When Tl2CdTiTe4 in I-42m, tetragonal is calculated with r²SCAN+rVV10, the density is 7.01 g/cm³ and the cohesive energy is 3.16 eV/atom.

When PaAu2Ge2 in C2/m, monoclinic is calculated with r²SCAN, the volume is 20.2 Å³ per atom.

We ran r²SCAN on La2Hf4O11 in C2, monoclinic and found that its volume is 12.8 Å³ per atom.

When K2Sn(CO3)2 in R-3m, rhombohedral is calculated with r²SCANh, the computed least direct gap is 3.78 eV and the density is 3.27 g/cm³.

When ullmannite-type IrSbSe in P2_13, cubic is calculated with r²SCAN, the volume is 20.1 Å³ per atom.

We ran HSE06 on Lu2Cd2O5 in Cmcm and found that its computed band gap is 3.25 eV.

We ran r²SCAN on Pd2RhSe6 in R-3, rhombohedral and found that its net magnetic moment is 0.00 μB per atom.

Measurements on Cr3Ga (Pm-3n) find a volume of 12.58 Å³/atom (diffraction). We ran r²SCAN+rVV10 on Cr3Ga in R-3m and found that its volume is 13.1 Å³ per atom.

When germanium(IV) fluoride in I-43m, cubic is calculated with r²SCAN+D4, the lattice energy is 49.3 kJ/mol and the lattice energy without the dispersion term is 31.5 kJ/mol.

When KPd3Br7 in R3, rhombohedral is calculated with r²SCAN+rVV10, the net magnetic moment is 0.00 μB per atom.

When Lu6VSb2 in P-62m, hexagonal is calculated with r²SCAN, the net magnetic moment is 0.04 μB per atom.

When BaHgO2 in R-3m, rhombohedral is calculated with HSE06, the computed least direct gap is 4.03 eV, the density is 6.42 g/cm³ and the energy above competing phases is -226 meV/atom.

We ran r²SCAN+rVV10 on Li2HgSn in F-43m, cubic and found that its density is 7.28 g/cm³, its energy above competing phases is 4 meV/atom, its cohesive energy is 2.22 eV/atom and its states at Fermi level is 0.07 per eV per atom.

When LiNi2As2 in I4/mmm, tetragonal is calculated with r²SCAN, the density is 6.01 g/cm³, the energy above competing phases is 69 meV/atom, the cohesive energy is 3.72 eV/atom and the states at Fermi level is 0.53 per eV per atom.

We ran r²SCAN on MnIF7 in P4/nmm, tetragonal and found that its largest atomic moment is 4.30 μB, its magnetisation is 0.00 T and its lead of parallel spins over the best other order is -18.2 meV per magnetic atom.

When K3TaSe5 in P21 (no spin) is calculated with r²SCAN+rVV10, the density is 4.63 g/cm³, the cohesive energy is 3.86 eV/atom and the states at Fermi level is 0.495 per eV per atom.

We ran r²SCAN on MgNi8 in I4/mmm, tetragonal and found that its density is 8.25 g/cm³, its cohesive energy is 4.32 eV/atom and its states at Fermi level is 1.032 per eV per atom.

We ran r²SCAN on FeNiSi in P6_3/mmc, hexagonal and found that its density is 7.07 g/cm³, its energy above competing phases is 41 meV/atom, its cohesive energy is 5.01 eV/atom and its states at Fermi level is 0.49 per eV per atom.

When CdC6I2 in R-3m, rhombohedral is calculated with HSE06, the computed band gap is 0.00 eV.

We ran r²SCAN+D4 on C2N2Se2 in P21212 and found that its formation energy is 0.60 eV per atom.

When Be3H4F2 in P1 is calculated with r²SCAN, the volume is 10.5 Å³ per atom.

When K2Fe2O5 in C2/m, monoclinic is calculated with r²SCAN+U, the volume is 13.9 Å³ per atom.

We ran r²SCAN+rVV10 on Ta2TeSe3 in P3m1, trigonal and found that its volume is 23.7 Å³ per atom.

When Lu4O4TeSe in P2/m, monoclinic is calculated with HSE06, the computed least direct gap is 1.96 eV.

When Hf3Se2S4 in P3m1 is calculated with r²SCAN+rVV10, the net magnetic moment is 0.00 μB per atom.

We ran r²SCAN on W3CrB2 in Fmm2, orthorhombic and found that its net magnetic moment is 0.27 μB per atom.

When La2CdSn2 in P4/m is calculated with PBEsol, the net magnetic moment is 0.00 μB per atom.

When FePtO3(OH) in P2_1, monoclinic is calculated with r²SCAN+U, the net magnetic moment is 0.00 μB per atom.

When PbF2 (Fm-3m) is measured, the volume is 17.38 Å³/atom (diffraction). When fluorite-type lead difluoride is calculated with r²SCAN, the volume is 17.3 Å³ per atom.

When Ba3AlS4Cl in I4/mcm, tetragonal is calculated with PBE, the net magnetic moment is 0.00 μB per atom.

We ran r²SCAN+rVV10 on silyl bromide in Cmc2_1, orthorhombic and found that its volume is 17.0 Å³ per atom.

When γ-FeO(OH) in Cmc21 is calculated with r²SCAN+U, the spin polarisation of a current along its best direction is 0.0 %, the largest altermagnetic splitting is 0.00 eV, the mean altermagnetic splitting is 0.000 eV and the lead of the best altermagnetic order over the best other is -96.1 meV per magnetic atom.